fluorite-type FeSi2 / MS-PBEl / volume per atom 12.8 A^3/atom; vs experiment: FeSi2 (P4/mmm): volume 12.47 Å³/atom (diffraction)
Y3CuZn2Al3 (space group No. 189) / DFT (PBEsol) / lowest ω_opt(Γ) (< 0 if imaginary) 114.5 cm⁻¹ / ab-plane electron-phonon resistivity at 300 K 64.35 μΩ·cm / ρph(300 K) along c 53.07 μΩ·cm / dimensionless electron–phonon coupling λel-ph 0.395 / mean free path of electrons at 300 K 4.492 nm
Cd2GeS4 (space group No. 82) / DFT-LDA / ΔEf -0.57 eV/atom
InAlWO6 (space group No. 163), +3% (0001) biaxial strain / DFT (PBEsol) / total energy per atom referenced to zero strain 21.73 meV/atom / average in-plane stress (tensile positive) 10.31 GPa